| Crystal | Space group | System | Theory | Remark | Result | experimental value |
|---|---|---|---|---|---|---|
| trigonal CsSrInCl₆ (cesium strontium indium chloride) | P312 | - | optB88-vdW | - | bulk modulus B_0 13 GPa | - |
| Ni2SnSb | R-3m | - | MS-PBEl | - | heat of formation 0.02 eV per atom | - |
| rhombohedral SrBaNBr | R3m | - | r2SCAN | - | conduction-band effective mass 0.67 mₑ | - |
| tetragonal V-Cr-Ni compound VCrNi₈ | P4/m | -2.4% biaxial strain in the (001) plane | PBEsol | without LO-TO splitting | highest phonon wavenumber at q = 0 (without LO–TO splitting) 297 cm-1 | - |
| trigonal Pd-Tl compound Pd₂Tl₃ | P3̄m1 | - | HSE03 | without LO-TO splitting | highest phonon wavenumber at q = 0 (without LO–TO splitting) 143 cm-1 | - |
| trigonal Ba-Pb compound BaPb₂ | P3̄m1 | - | HISS | - | V/N 37.6 Å^3/atom | - |
| trigonal RbK₃Na₂Sb₂ (rubidium potassium sodium antimonide) | P3m1 | - | r2SCAN-L | - | V/N 37.8 Å^3/atom | - |
| tetragonal Cu₂AlInSe₄ (copper aluminum indium selenide) | I4̄ | - | HSE06 | - | calculated E_g^dir 1.479 eV | - |
| In2Se | P-3m1 | -1% biaxial strain in the (11-20) plane | HSE06 | - | calculated E_g 0.00 eV | - |
| cubic HfNH | F4̄3m | - | PBEsol+U | - | minimum optical phonon frequency ω_min at the Γ point (imaginary modes negative) 382.4 cm-1 | - |
| trigonal LuBaO₆Cl | P312 | - | LDA | - | conduction-band effective mass 0.58 mₑ | - |
| tetragonal TiTaGe (titanium tantalum germanide) | I4/mmm | - | OFR2 | - | density of states within about 0.2 eV of the Fermi energy 0.544 states/eV per atom | - |
| tetragonal V-Pt compound VPt | P4/mmm | - | r2SCAN | - | lattice parameter a 2.684 Å; c-axis length 3.887 Å; D_calc 14.59 g cm⁻³; nearest-neighbor distance averaged over all atoms 2.684 Å | a = 2.694, c = 3.88 Å (diffraction) |
| Ba2Ca2As2O | I4/mmm | - | PBEsol | - | m_h* (harmonic average over directions) 0.200 mₑ; Voigt–Reuss–Hill shear modulus 32.82 GPa; Young's modulus (Voigt–Reuss–Hill average) 80.70 GPa; elastic modulus C11 105.6 GPa; elastic modulus C12 32.39 GPa | - |
| NiAs-type PdTe | - | -0.5% biaxial strain in the (0001) plane | r2SCAN | - | V/N 21.6 Å^3/atom | unstrained PdTe (P63/mmc): volume = 21.17 Å³/atom (diffraction) |
| SrHg2In2 | I4/mmm | - | PBEsol | - | V/N 26.5 Å^3/atom | - |